HSEsol predicts that HfO2 in P3121, No. 152 has a calculated band-gap energy of 6.01 eV. Experimentally, HfO2 (P21/c) has a band gap of 5.9 eV.